Computed values

When marcasite-type ruthenium diarsenide (#58) is calculated with DFT-r2SCAN, the θ_D from the mean sound velocity is 488.6 K.
When CdZn2Ga2O6 (R3m) is calculated with MACE-MPA-0+D3(BJ) (machine-learned potential), the C44 is 25.59 GPa, the Poisson's ratio (Voigt–Reuss–Hill average) is 0.395, the longitudinal sound speed in the polycrystalline material is 5.628 km s⁻¹, the transverse sound velocity v_t of the polycrystalline aggregate is 2.341 km s⁻¹ and the θ_D from the mean sound velocity is 344.2 K.
When Hf2N2Se (#164) is calculated with DFT-r2SCAN, the orientationally averaged effective hole mass (harmonic average) is 0.408 m₀, the Voigt–Reuss–Hill shear modulus is 89.88 GPa, the Young's modulus (Voigt–Reuss–Hill average) is 229.6 GPa, the C11 is 299.1 GPa and the C12 is 143.3 GPa.
When YBaCuMnO5 (#99) is calculated with CHGNet 0.3.0 (machine-learned potential), the C44 is 28.62 GPa, the Poisson's ratio (Voigt–Reuss–Hill average) is 0.333, the longitudinal sound speed in the polycrystalline material is 5.131 km s⁻¹, the transverse sound velocity v_t of the polycrystalline aggregate is 2.569 km s⁻¹ and the θ_D from the mean sound velocity is 362.0 K.
When PbSnSSe (#160) (+0.8% isotropic strain within the (0001) plane) is calculated with PET-MAD-S 1.6 (machine-learned potential), the E_strain is 0.686 meV atom⁻¹ and the average in-plane normal stress (+ tensile, − compressive) is 0.514 GPa.
When Ba2OsGaO6 (Fm-3m) is calculated with MACE-MPA-0 (machine-learned potential) (remark: not the ground state), the bulk modulus is 133 GPa.
We ran DFT-PBEsol on MoSiC2 (#186) (-1% [0001] uniaxial strain) and found that its density of states N(E) averaged over approximately E_F ± 0.2 eV is 0.443 states/eV per atom, its E_strain is 1.507 meV atom⁻¹ and its uniaxial tensile stress (negative in compression) is -3.769 GPa.
When Cu3PSb (#187) is calculated with DFT-PBEsol, the density of states N(E) averaged over approximately E_F ± 0.2 eV is 0.595 states/eV per atom.
We ran DFT-r2SCAN on tetragonal zirconium dihydride (at 4 gigapascals) and found that its computed band gap is 0.00 eV.
When Ta2VSi6 (#21) is calculated with PET-OMAD-S (machine-learned potential), the bulk modulus is 177 GPa.
We ran PET-OMat-S (machine-learned potential) on MgZnSe2 (#156) and found that its bulk modulus is 49 GPa.
We ran PET-MAD-S 1.6 (machine-learned potential) on MoSi2-type Hf2Cu (-1.2% [001] uniaxial strain) and found that its cell volume per atom is 18.4 Å³/atom. As measured, unstrained Hf2Cu (I4/mmm) has a volume of 18.64 Å³/atom (diffraction).
When Ba2NbSnO6 (Fm-3m) (at 6 GPa) is calculated with DFT-r2SCAN, the cell volume per atom is 13.6 Å³/atom.
We ran DFT-PBE on Ni2AlFe (#123) (+3% [001] uniaxial strain) and found that its lattice parameter a is 2.642 Å, its cell parameter along the c axis is 6.774 Å, its theoretical density is 7.033 g/cm^3, its average nearest-neighbour interatomic distance is 2.512 Å, its shortest Fe nearest-neighbour distance is 2.540 Å and its longest Fe bond length in the first coordination shell is 2.642 Å.
When InAlO3 (#155) is calculated with SevenNet-l3i5 (machine-learned potential) (remark: without LO-TO splitting), the highest phonon wavenumber at q = 0 (without LO–TO splitting) is 672 cm^-1.
We ran TPSS on Pt3TeSe5 (#156) (+1.6% isotropic strain within the (0001) plane) and found that its computed band gap is 0.00 eV.
We ran DFT-PBEsol on α-quartz germanium dioxide (#154) and found that its lattice parameter a is 4.988 Å, its cell parameter along the c axis is 5.692 Å and its theoretical density is 4.251 g/cm^3. Measurements on GeO2 (P3221) find a = 4.982, c = 5.659 Å (hexagonal) and a density of 4.228 g/cm³ (α-quartz type, 298 K).
We ran DFT (LDA) on hafnium titanate (#109) (+1.5% isotropic strain within the (001) plane) and found that its orientationally averaged effective hole mass (harmonic average) is 2.577 m₀, its E_strain is 6.120 meV atom⁻¹ and its average in-plane normal stress (+ tensile, − compressive) is 5.679 GPa.
When nickel carbonate (#167) is calculated with mBJ, the computed lowest direct band-gap energy E_dir is 5.242 eV.
We ran DFT-PBE on TiNbRu2 (#123) (-2.25% [110] uniaxial strain) and found that its density of states N(E) averaged over approximately E_F ± 0.2 eV is 0.828 states/eV per atom, its average Fermi velocity is 3.487 10⁵ m/s, its E_strain is 5.457 meV atom⁻¹ and its uniaxial tensile stress (negative in compression) is -4.691 GPa.
When Ta2NbSi6 (C222) (-2% biaxial strain in the (001) plane) is calculated with BLYP, the density of states N(E) averaged over approximately E_F ± 0.2 eV is 0.361 states/eV per atom.
We ran PBE+D4 on InGa3Se2S2 (#156) (-0.75% isotropic strain within the (0001) plane) and found that its E_strain is 0.997 meV atom⁻¹ and its average in-plane normal stress (+ tensile, − compressive) is -0.879 GPa.
We ran PET-OMat-S (machine-learned potential) on V2GeSi3 (#5) (remark: without LO-TO splitting) and found that its highest phonon wavenumber at q = 0 (without LO–TO splitting) is 437 cm^-1.
We ran PBEsol+D3 on zinc telluride (#216) (+2.4% isotropic strain within the (001) plane) and found that its orientationally averaged effective hole mass (harmonic average) is 0.144 m₀. In experiments on unstrained ZnTe (zincblende, F-43m), the hole mass is 0.68 m_e (300 K).
We ran HSEsol on MgFeO2 (#12) (remark: not the ground state) and found that its magnetization M is 0.00 μ_B/atom.
When Pt3Ni6Cu3C5 (P-62m) is calculated with DFT-PBE, the formation enthalpy is 0.45 eV per atom.
When Hf3TiO8 (#38) is calculated with DFT-PBEsol, the cell volume per atom is 10.7 Å³/atom.
We ran DFT-PBEsol on potassium tetrabromopalladate(II) (#123) (remark: doubtful) and found that its average high-frequency dielectric constant is 3.194 and its orientationally averaged refractive index in the long-wavelength limit is 1.787.
When WZ aluminum arsenide (-1% isotropic strain within the (10-10) plane) is calculated with AM05, the softest optical mode frequency at q = 0 (negative if unstable) is 66.24 cm^-1.
We ran DFT-PBE on Ge7S3Se4 (#160) (ordered R3m structure with 29% unlike-atom pairs) and found that its formation enthalpy is -0.26 eV per atom.
When HfO2 (P42/nmc) is calculated with DFT-PBEsol, the cell volume per atom is 10.9 Å³/atom. In experiments on HfO2 (P21/c), the volume is 11.53 Å³/atom (diffraction).
When TaSi6C7 (#160) is calculated with PET-OMat-S (machine-learned potential), the Voigt–Reuss–Hill shear modulus is 130.2 GPa, the Young's modulus (Voigt–Reuss–Hill average) is 322.0 GPa, the C11 is 426.8 GPa, the C12 is 94.44 GPa, the C13 is 77.63 GPa and the C33 is 478.2 GPa.